Calculations on Nb4C3N (Pm-3m, no. 221) with PBEsol yield a bulk modulus of 325 GPa.
Calculations on TaWN2 (tantalum tungsten nitride) (P-3m1, no. 164) with PET-OMat-S (machine-learned potential) yield an energy of formation of -0.65 eV per atom.
Calculations on LaCo2As2 (I4/mmm) (+1.5% biaxial strain in the (001) plane) with SevenNet-0 (machine-learned potential) yield a volume of 17.5 Å³ per atom. In experiments on unstrained LaCo2As2 (I4/mmm), the volume is 17.21 Å³/atom (298 K, diffraction).
With PBE0@PBE, we obtain for α-magnesium sulfate a calculated band gap of 8.69 eV.
Calculations on tin monoxide (Cmc2_1, no. 36) (under 0.5 GPa pressure) with PET-OMat-S+D3(BJ) (machine-learned potential) yield a volume of 16.7 Å³ per atom. Experimentally, SnO (Cmc21) at ambient pressure has a volume of 19.88 Å³/atom (diffraction).
With rSCAN, we obtain for rock salt lutetium monosulfide (-3% isotropic strain within the (110) plane) a calculated band gap of 0.00 eV.
With PBEsol, we obtain for CdZnTi2O6 (cadmium zinc titanium oxide) (R3, no. 146) (-1% isotropic strain within the (0001) plane) a mean electron mass of 2.54 electron masses.
With LDA, we obtain for defect chalcopyrite zinc gallium selenide (I-4, no. 82) a mean electron mass of 0.12 electron masses.
Calculations on corundum-type Ta2Mg4O9 (P-3c1, no. 165) with PBEsol (remark: doubtful) yield a hole mass (harmonic mean over directions) of 2.724 m_e.
With PBE, we obtain for FeCoNi (I4mm) an energy of formation of -0.01 eV per atom.
Calculations on BaCd2Sb2 (barium cadmium antimonide) (P-3m1, no. 164) with RPBE+D3 (remark: doubtful: it includes the strain energy of another functional's geometry) yield an energy of formation of -0.53 eV per atom.
Calculations on titanium dioxide (Fd-3m, no. 227) (+1.5% isotropic strain within the (001) plane) with LDA (remark: without LO-TO splitting) yield a top optical phonon of 1002 cm⁻¹. Measurements on unstrained TiO2 (rutile, P42/mnm) find a highest zone-centre phonon of 24.78 THz (B2g mode, Raman scattering).
Calculations on Ta2CP (P6_3/mmc, no. 194) with PBEsol yield a bulk modulus of 256 GPa.
With PBE, we obtain for ScAl3N4 (scandium aluminum nitride) (Pm-3m, no. 221) (under 4 GPa pressure) a static permittivity of 34.6. Experiment gives Sc0.25Al0.75N (alloy, wurtzite, P63mc) a static permittivity of 22 (film, along c, 300 K, capacitance-voltage).
Calculations on RuCoSi2 (ruthenium cobalt silicide) (P4/mmm, no. 123) (under 3 GPa pressure) with PBEsol yield a density of states within about 0.2 eV of the Fermi level of 0.453 states/eV per atom.
With PBEsol, we obtain for Li3CrS4 (lithium chromium sulfide) (P-43m, no. 215) an energy of formation of -0.91 eV per atom.
Calculations on Pb2HfZrO6 (lead hafnium zirconium oxide) (P4/mmm, no. 123) with PBE (remark: doubtful) yield a hole mass (harmonic mean over directions) of 0.453 m_e.
Calculations on Sc2GaAlO6 (scandium gallium aluminum oxide) (Cm, no. 8) (-1% strain applied along the [010] axis) with MACE-MPA-0 (machine-learned potential) yield a volume of 11.3 Å³ per atom.
With MEAM (force field), we obtain for the Mn-Fe-Co-Ni compound MnFeCo4Ni2 (P3m1, no. 156) (-2% isotropic strain within the (0001) plane) an energy relative to the unstrained cell of 10.57 meV/atom and a mean in-plane stress, positive in tension of -7.856 GPa.
With PBE, we obtain for GaCrP (P-62m) (+1.6% uniaxial strain along [1-100], other dimensions held) a calculated band gap of 0.00 eV.
Calculations on VC (P63/mmc) (started as wurtzite) with r2SCAN yield a density of states at the Fermi level of 0.639 states/eV per atom and a mean Fermi velocity of 3.897 10⁵ m/s.
With r2SCAN, we obtain for Co2Si (I4/mmm) a density of states within about 0.4 eV of the Fermi level of 0.624 states/eV per atom, a spin polarisation near the Fermi level of -39.80 % and a largest spin moment on one atom of 1.063 μB.
Calculations on LuBiAl2O6 (lutetium bismuth aluminum oxide) (P4/mmm, no. 123) with HSE06@PBE yield a calculated band gap of 4.27 eV.
Calculations on lanthanum nitride (Fm-3m, no. 225) (fixed PrN cell) with PBE yield a density of states at the Fermi level of 0.272 states/eV per atom, a mean Fermi velocity of 3.700 10⁵ m/s, a shear modulus (Hill average) of 75.71 GPa, a Young's modulus (Hill average) of 200.9 GPa, an elastic constant C11 of 335.5 GPa and an elastic constant C12 of 122.3 GPa.
With MACE-MPA-0 (machine-learned potential), we obtain for the Ni-Al-Sn compound Ni7Al2Sn2 (P-6m2, no. 187) a volume of 13.6 Å³ per atom.
With PBE, we obtain for ScY2AlN4 (scandium yttrium aluminum nitride) (P4mm, no. 99) (remark: doubtful: the gap is so narrow that the bands may be inverted) a mean electron mass of 0.20 electron masses.
With LDA, we obtain for Sc2In2AlN5 (scandium indium aluminum nitride) (Imm2, no. 44) an energy of formation of -1.18 eV per atom.
Calculations on Ba2Mn2Sb2O (P63/mmc) (+1% biaxial strain in the (0001) plane) with PBEsol yield a net moment of 1.37 μB per atom.
With MACE-MPA-0 (machine-learned potential), we obtain for Ge2HfTiO6 (I4mm, no. 107) (under 6 GPa pressure) a volume of 12.9 Å³ per atom.
Calculations on the Fe-Co-Pd compound Fe3Co2Pd (Cmmm, no. 65) with EAM (force field) (remark: doubtful: it relaxed to a cell whose proportions differ from the given one's by over 8%) yield a volume of 11.9 Å³ per atom.
Calculations on MoWS2Se2 (Pm, no. 6) ((001) in-plane biaxial strain of +3%, no out-of-plane cell relaxation) with rev-vdW-DF2 yield a hole mass (harmonic mean over directions) of 0.750 m_e, an energy relative to the unstrained cell of 25.13 meV/atom and a mean in-plane stress, positive in tension of 6.759 GPa.
With PBEsol, we obtain for ScMn2Sb2 (scandium manganese antimonide) (P-3m1, no. 164) (-1.2% isotropic strain within the (0001) plane) a volume of 20.9 Å³ per atom.